Calculated properties

Q: What does r2SCAN meta-GGA give for L10 NbIr (+1% uniaxial strain along [001])?
A: The average lateral strain is -0.328 %.

Task: estimate the r2SCAN meta-GGA result for In₄Al₂NAs₅ (P3m1) (-3% biaxial strain in the (0001) plane).
Answer: lattice parameter a 3.965 Å, c 20.41 Å, D_calc 5.390 g/cm³, nearest-neighbor distance averaged over all atoms 2.382 Å, minimum distance from In to its nearest neighbors 2.358 Å and longest In bond length in the first coordination shell 2.630 Å

Experiment gives unstrained MnO2 (P42/mnm) a band gap of 0.26 eV (powder).
Q: What does HSE06 hybrid DFT give for β-MnO₂ (+0.75% biaxial strain in the (001) plane)?
A: The calculated E_gap is 1.72 eV.

Q: What does DFT (PBEsol) give for Ti₂MnRh₂PdGa₂ (P4̄m2)?
A: The calculated E_gap is 0.00 eV.

Measurements on unstrained LiH4PCO3 (P21/c) find a volume of 9.95 Å³/atom (85 K, diffraction).
Q: What does r2SCAN+D3(BJ)-ATM give for LiH₄PCO₃ (P2₁/c) (+1.2% uniaxial strain along [010])?
A: The volume per atom is 9.7 Å³ per atom.

Task: estimate the DFT (PBEsol) result for ordered Ba₀.₅Sr₀.₅Cl₂ (P4/mmm).
Answer: formation enthalpy -2.60 eV/atom

Task: estimate the v2-sregTM result for Ca₂LuRuO₆ (C2/m).
Answer: maximum site-projected spin moment 2.004 Bohr magnetons

Q: What does r2SCAN meta-GGA give for Zr₅Cd₂C₃ (R3̄m)?
A: The D_calc is 6.864 g/cm³, the nearest-neighbor distance averaged over all atoms is 2.472 Å, the lattice parameter a is 3.340 Å, the c is 53.86 Å and the average distance from the Cd site to its 12 nearest neighbors is 3.276 Å.

Task: estimate the OFR2 result for ScInPbCl₆ (P312) (+0.5% uniaxial strain along [0001]).
Answer: E(ε) − E(0) 0.459 meV per atom and uniaxial stress σ (positive in tension) 0.042 GPa

Q: What does HSE06+D3 give for KrF₃ (P2₁/c)?
A: The avg. 1NN shell distance (Kr site) is 1.858 Å.

Task: estimate the DFT (PBEsol) result for WLi₆ (Fm3̄m).
Answer: ν_H 0.268, longitudinal sound speed in the polycrystalline material 3.828 km/s, transverse elastic wave velocity in the polycrystal 2.156 km/s and Debye temperature (elastic) 271.3 K

Q: What does DFT (PBEsol) give for Na₅HCl₄ (I4/mmm)?
A: The electron band mass is 0.41 m_e.

Task: estimate the HSE06+D3 result for ZrTiSe₂S₂ (P2/m) (+1.5% biaxial strain in the (100) plane).
Answer: calculated smallest valence-to-conduction band gap at the same k-point 1.081 eV, E(ε) − E(0) 4.272 meV per atom and ⟨σ_∥⟩ (tension positive) 2.163 GPa

Task: estimate the DFT-LDA result for Nb₂V₂Pt (Pm) (Pm order with 52% unlike pairs).
Answer: average DOS within approximately ±0.4 eV of the Fermi level 1.135 states/eV per atom

Task: estimate the HSE06 hybrid DFT result for K₂UBr₆ (Fm3̄m).
Answer: magnetic moment 0.22 μ_B/atom

Q: What does DFT (PBEsol) give for V₃GaC (Pm3̄m) (on the lattice of Ti3GaC)?
A: The calculated E_gap is 0.00 eV.

Task: estimate the B1WC result for Mg₂RuH₆ (Fm3̄m) (+2% uniaxial strain along [111]).
Answer: calculated smallest valence-to-conduction band gap at the same k-point 4.385 eV

Q: What does MS0 give for TiVNi₂Si₄ (P4/mmm) (P4/mmm order with 67% unlike pairs)?
A: The average DOS within approximately ±0.4 eV of the Fermi level is 0.481 states/eV per atom.

Experiment gives unstrained ZnTiO3 (R-3) a density of 5.12 g/cm³ (298 K). Experiment gives unstrained ZnTiO3 (ilmenite, R-3) a = 5.08, c = 13.933 Å.
Q: What does HSE06 hybrid DFT give for ecandrewsite (ZnTiO₃) (+1% uniaxial strain along [0001])?
A: The lattice parameter a is 5.063 Å, the c is 14.07 Å, the D_calc is 5.143 g/cm³, the nearest-neighbor distance averaged over all atoms is 1.901 Å, the minimum distance from O to its nearest neighbors is 1.867 Å and the longest O bond length in the first coordination shell is 2.253 Å.

Q: What does r2SCAN+D3(BJ) give for AuSbO₂ (R3̄m)?
A: The average DOS within approximately ±0.2 eV of the Fermi level is 0.954 states/eV per atom and the mean Fermi speed is 3.177 10⁵ m/s.

Q: What does PET-OMat-S (machine-learned potential) give for Fe₂Co₂Pd₅Au₃ (Cm)?
A: The lowest zone-centre optic mode frequency (negative when imaginary) is 30.06 1/cm.

Q: What does r2SCAN meta-GGA give for Ba₂ScTaO₆ (P4/mmm) (-1.5% uniaxial strain along [001])?
A: The E(ε) − E(0) is 2.735 meV per atom and the uniaxial stress σ (positive in tension) is -3.830 GPa.

Task: estimate the DFT (PBEsol) result for Cr2ZrS4 (C2/m) (spins ferromagnetic).
Answer: average DOS within approximately ±0.4 eV of the Fermi level 0.493 states/eV per atom, near-E_F spin polarization 4.59 % and maximum site-projected spin moment 2.708 Bohr magnetons

Task: estimate the WC result for RbLa2TlSe4 (P-6m2) (remark: doubtful: it includes the strain energy of another functional's geometry).
Answer: formation enthalpy -1.68 eV/atom

Task: estimate the r2SCAN meta-GGA result for LaSn2BiO6 (R-3) (+0.5% uniaxial strain along [11-20]).
Answer: calculated E_gap 1.48 eV

Q: What does HSE06 hybrid DFT give for NiAs-type TiSe (at 3 GPa)?
A: The average DOS within approximately ±0.2 eV of the Fermi level is 0.337 states/eV per atom and the mean Fermi speed is 3.066 10⁵ m/s.

Q: What does r2SCAN meta-GGA give for Bi₃O₄Cl (P4/mmm)?
A: The D_calc is 8.599 g/cm³, the nearest-neighbor distance averaged over all atoms is 2.417 Å, the lattice parameter a is 3.926 Å, the c is 9.099 Å and the average distance from the Cl site to its 20 nearest neighbors is 3.601 Å.

Task: estimate the HSE06+D3(BJ) result for ZrOTe (P6₃mc).
Answer: average DOS within approximately ±0.2 eV of the Fermi level 0.105 states/eV per atom

Task: estimate the rMS-RPBEl result for Cu3Au-type TiPt₃ (-0.5% uniaxial strain along [001]) (remark: doubtful).
Answer: average DOS within approximately ±0.2 eV of the Fermi level 0.359 states/eV per atom

Q: What does r2SCAN+rVV10 give for BaSrTl₄O₄ (P2/m)?
A: The D_calc is 8.603 g/cm³, the nearest-neighbor distance averaged over all atoms is 2.568 Å, the lattice parameter a is 6.392 Å, the unit cell dimension b is 3.661 Å, the c is 9.371 Å and the lattice angle β of the conventional cell is 103.1 deg.

Task: estimate the DFT-LDA result for Sc5GaTe4 (I4/m) (at 2 GPa).
Answer: average DOS within approximately ±0.2 eV of the Fermi level 0.517 states/eV per atom

Task: estimate the HSE06 hybrid DFT result for CrF₆ (R3̄) (-0.75% biaxial strain in the (11-20) plane).
Answer: calculated E_gap 3.38 eV